formula & symmetry & system & theory & remark & calculated bandgap energy [eV] & experiment \\
\hline
HfS3 & P21/m & - & HSE06 & - & 2.0 & optical gap = 2.8 eV (ZrSe3 type, optical absorption) \\
Sm$_2$Au$_2$Cd & P4/mbm, #127 & - & r2SCAN+rVV10 & 4f levels left out & 0.0 & - \\
LiNiNbO4 & P4122 & - & HSE06 & - & 4.7 & - \\
chekhovichite (Bi$_2$Te$_2$O$_5$(TeO$_3$)$_2$) & - & - & r²SCAN & - & 3.3 & - \\
In$_3$GaSb$_4$ & P$\bar{4}$3m, #215 & - & HSE06+D3 & - & 0.6 & - \\
SrGa$_2$S$_4$ & Cccm, #66 & - & DD-RSH-CAM with spin-orbit coupling & - & 4.7 & SrGa2S4 (orthorhombic, Fddd): band gap = 4.4 eV \\
Pr2Zr2O7 & Fd-3m & - & DD-RSH-CAM & 4f levels left out & 6.4 & - \\
ScSbS$_3$ & Pnma, #62 & - & HSE06 & - & 2.2 & - \\
zinc-blende AlP & F$\bar{4}$3m, #216 & no spin & r2SCAN+rVV10 & - & 1.9 & AlP (F-43m): band gap = 2.45 eV (300 K, indirect absorption edge) \\
SrCuTeF & P4/nmm, #129 & - & r²SCAN & - & 1.8 & - \\
alpha-LiMgP & - & - & GW (G0W0 from r2SCAN) & - & 2.7 & optical gap = 2.43 eV (taken as a direct gap, at an unstated temperature) \\
Ag$_2$BeSiS$_4$ & I$\bar{4}$, #82 & - & G0W0 with spin-orbit coupling & - & 3.6 & - \\